- IrPdSi2(010) surface (Pmc21, No. 26), 12.1 Å film: HSEsol computed band gap 0.00 eV
- YScN2(010) surface (C2/m, No. 12), 9.9 Å film: PET-MAD-S 1.6 (machine-learned potential) surface energy 2.31 J m-2
- SrPd4In6 (I-42m, No. 121): r2SCAN meta-GGA DOS near EF (about ±0.4 eV) 0.423 states/eV per atom
- Eu2GeSe4 (P21, No. 4): DFT (PBEsol) DOS near EF (about ±0.4 eV) 2.271 states/eV per atom, electron spin polarization in an energy window around EF 91.90 %, largest on-site spin moment 6.753 μB; vs observed: ordered moment = 6.92 μB (for Eu, 2.2 K, saturation magnetisation at 5.5 T)
- BaZnO2(100) surface (Pna21, No. 33), 12.6 Å film: HSE06 hybrid DFT computed band gap 2.96 eV
- CdHg2STe2 (Cm), Zn substituting for Cd, 1 in 6: DFT (PBEsol) computed highest occupied to lowest unoccupied eigenvalue gap 0.000 eV
- TlO3Cl(11-20) surface (R3m, No. 160), 6.0 Å film: HSE06 hybrid DFT computed Eg^dir 5.936 eV
- D019 WIr3 (P63/mmc, No. 194), Zr-on-W substitution, 1 in 6: HSE06 hybrid DFT substitution energy E_sub -2.26 eV
- PdFeCl4 (I-4, No. 82), Cr-on-Fe substitution, 1 in 4: r2SCAN+rVV10 substitution energy E_sub 0.11 eV
- Mn2GeBr6 (C2/m): r2SCAN+rVV10 volume 27.5 Å³ per atom
- Ca2Fe2Ge2N (C2/m), (010) surface, 5.9 Å film: HSE06 hybrid DFT DOS near EF (about ±0.2 eV) 0.130 states/eV per atom, electron spin polarization in an energy window around EF 28.89 %, largest on-site spin moment 3.050 μB
- TiMoN (I41md), (110) surface, 5.9 Å film: DFT (PBEsol) DOS near EF (about ±0.2 eV) 0.956 states/eV per atom
- MnPd9Ni2 (P4/mmm, No. 123), neutral Mn on the Pd site (site 1 of 4), 48-atom cell, from the pure elements: PET-OMat-S (machine-learned potential) defect formation energy -0.17 eV
- HgBi2(0001) surface (P-3m1, No. 164), 10.7 Å film: v2-sregTM computed band gap 0.00 eV
- ZrRhAs (P31m, No. 157), neutral vacancy on the Zr sublattice, 27-atom cell, from the pure elements: r2SCAN meta-GGA defect formation energy 2.60 eV
- CoGaGe, (110) surface slab, about 10 Å thick (on the ordered crystal's own axes), with Mn for the outermost Co: DFT-LDA DOS near EF (about ±0.2 eV) 0.635 states/eV per atom, electron spin polarization in an energy window around EF -1.26 %, largest on-site spin moment 2.840 μB
- V3B2 (P4/mbm), As substituting for V (12-fold site), 1 in 18: PET-OMat-S (machine-learned potential) substitution energy E_sub 1.92 eV
- ZrSi2O6(001) surface (C2/c, No. 15), 10.2 Å film: N12-SX computed band gap 5.53 eV
- Ti3TaCo4Si4 (Pmm2, No. 25): r2SCAN meta-GGA computed band gap 0.00 eV
- Ti3Bi (C2, No. 5), neutral Bi on the Ti site (14-fold site), 32-atom cell: MVS DOS near EF (about ±0.4 eV) 0.879 states/eV per atom
- Mg4TeS3 (Amm2, No. 38): PET-MAD-S 1.6+D3(BJ) (machine-learned potential) volume 25.7 Å³ per atom
- 3R-CuInO2, Ni-on-In substitution, 1 in 7: DFT (PBEsol) net spin magnetic moment per cell 1 μB, largest on-site spin moment 0.880 μB
- TiNi4Cu3 (I4/mmm): DFT (PBEsol) lowest zone-center optical phonon frequency (negative if imaginary) 149.8 cm⁻¹
- FeIr4Al3 (P4/mmm, No. 123): rVV10 DOS near EF (about ±0.4 eV) 0.654 states/eV per atom, electron spin polarization in an energy window around EF -62.66 %, largest on-site spin moment 3.100 μB
- BaMg2InGa (I4mm), neutral C interstitial, 25-atom cell: r2SCAN meta-GGA DOS near EF (about ±0.4 eV) 0.460 states/eV per atom
- CoB2O4 (C2/c, No. 15): PBEsol+U (remark: not the ground state) largest on-site spin moment 2.692 μB
- V6Ge2P (P31m, No. 157), neutral Ge on the vanadium site (13-fold site), 27-atom cell: rev-vdW-DF2 DOS near EF (about ±0.4 eV) 0.850 states/eV per atom
- Zr3TiRh4(110) surface (P4/mmm, No. 123), 8.8 Å film: r2SCAN meta-GGA average nearest-neighbor distance 2.692 Å, geometric slab thickness excluding atomic radii 7.062 Å, shortest interatomic distance 2.514 Å
- GaBiO4(010) surface (Cmmm, No. 65), 10.1 Å film: PBEsol+D3(BJ) (remark: doubtful: it includes the strain energy of another functional's geometry) surface energy 0.98 J m-2
- Mg10NiRh7Bi2 (Imm2, No. 44), middle pair: r2SCAN+SOC (remark: doubtful: it includes the strain energy of another functional's geometry) E_int of the pair (< 0 for attraction) -0.012 eV
- Co2ZrSi2 (I4/mmm, No. 139), Mg-on-Co substitution, 1 in 10: DFT (PBEsol) substitution energy E_sub 2.41 eV
- Cu3AgHg2Si2S8 (P1): DFT (PBEsol) E_form -0.41 eV atom⁻¹